Computed values

Crystal  Symmetry  System  measured  Theory  Computed Eg (direct) [eV]
orthorhombic TlO4Cl  Pnma  -  -  HSE06  6.451
AuInTe2  I-42m  (001) surface, 6.9 Å film  -  HSE06  2.459
CaC4O4(110) surface  I41/amd, tetragonal  slab thickness = 4.9 Å  -  TASK  4.574
LiCdI3  C2/m  sheet, 1 layer  -  HSE06+D3  4.062
ScBiSe3  P21/m  (010) surface, 7.9 Å film  -  HSE06  2.146
Cu2ZnI4  I-42m, tetragonal  -  Cu2ZnI4 (I-42m): band gap 3.1 eV (film, optical absorption)  PBEsol  1.661
Fr2Se(110) surface  Fm-3m, cubic  slab thickness = 14.9 Å  -  PBEsol  1.266
LiCdBO3(001) surface  P-1, triclinic  slab thickness = 16.5 Å  -  BEEF-vdW  3.022
Al5PAsSb3  Imm2, orthorhombic  -  -  HSE06  1.565
CsCuSe(100) surface  Cmcm, orthorhombic  slab thickness = 10.9 Å  -  r²SCAN  1.075
La2OS2  Cmc21  (010) surface, 15.3 Å film  -  PBEsol  2.022
KLi2Sb  -  slab cut parallel to the (010) plane, roughly 14 angstroms thick, using the ordered phase's crystallographic axes  -  HISS+SOC  1.729